Calculated properties

According to DFT-HSE06, tetragonal Ti3Bi4O12 (initial structure: I4/mmm) has a calculated minimum direct band gap of 3.449 eV. At the GLLB-SC level, TiO2 in P21/c (constrained to the HfO2 lattice) (remark: doubtful: a control may not isolate what it is meant to, or may not be quite as described) shows a calculated minimum direct band gap of 4.662 eV. Measurements on unstrained TiO2 (anatase, I41/amd) find a smallest direct gap of 3.98 eV (experiment quoted from earlier work). At the HSE06@PBE level, Al3P2As in P3m1 (-0.5% axial strain in the [0001] direction) shows a calculated minimum direct band gap of 3.212 eV. According to DFT-PBE, MoTe4Br in P-1 (at a pressure of 4 GPa) has a calculated minimum direct band gap of 0.799 eV. According to HSE06@PBE, H2O in P42nm has a calculated minimum direct band gap of 7.729 eV. Experiment gives H2O (ice, P63/mmc) an optical gap of 7.4 eV (ultraviolet absorption edge). According to PBEsol+D3, SnO2 in P6222 has a calculated minimum direct band gap of 2.004 eV. Measurements on SnO2 (rutile, P42/mnm) find a band gap of 3.5 eV. At the HSE06@PBE level, 8H-ZnS in P63mc shows a calculated minimum direct band gap of 3.426 eV. As measured, it has a band gap of 3.83 eV (8H). At the PBE0@PBE level, SnPbCl4 in R-3m shows a calculated minimum direct band gap of 4.819 eV.